{"compound": "Nb5B3", "space_group": "I4/mcm", "method": "DFT (r2SCAN)", "volume [Å³/atom]": 13.3}
{"compound": "ScMo(BO3)2", "space_group": "R-3", "method": "DFT (r2SCAN)", "largest atomic moment [μB]": 1.77, "magnetisation [T]": 0.00, "lead of parallel spins over the best other order [meV per magnetic atom]": -9.6}
{"compound": "Mn2WO7", "space_group": "P2_1/c", "method": "r²SCAN+U+rVV10", "net magnetic moment [μB/atom]": 0.00}
{"compound": "Hf5Fe2Cu", "space_group": "P3m1", "method": "DFT (r2SCAN)", "formation energy [eV/atom]": -0.10}
{"compound": "TeO", "space_group": "P2_1", "method": "r²SCAN+rVV10", "calculated band gap [eV]": 0.48}
{"compound": "RuB3", "space_group": "I4/mmm", "method": "DFT (r2SCAN)", "formation energy [eV/atom]": 0.08}
{"compound": "YAlO3 perovskite", "method": "DFT (r2SCAN)", "bulk modulus [GPa]": 210, "observed": "bulk modulus 204 GPa (room-temperature measured value quoted from Poirier)"}
{"compound": "grattarolaite (Fe3O3(PO4))", "space_group": "R3m", "method": "r²SCAN+U", "spin polarisation of a current along its best direction [%]": 0.00, "largest altermagnetic splitting [eV]": 0.00, "mean altermagnetic splitting [eV]": 0.000}
{"compound": "Ag2TaSbO6", "space_group": "C2/m", "method": "DFT (r2SCAN)", "net magnetic moment [μB/atom]": 0.00}
{"compound": "CoMnSe3", "space_group": "P-3", "method": "r²SCAN+rVV10", "largest atomic moment [μB]": 4.01, "magnetisation [T]": 0.49, "size of the spin polarisation at Fermi level [%]": 81, "lead of parallel spins over the best other order [meV per magnetic atom]": 6}
{"compound": "Co4Fe8V3O18(PO4)3", "space_group": "C2", "method": "r²SCAN+U", "volume [Å³/atom]": 11.6}
{"compound": "Tl2Cd3Te4", "space_group": "C2/c", "method": "r²SCAN+rVV10", "calculated least direct gap [eV]": 1.11}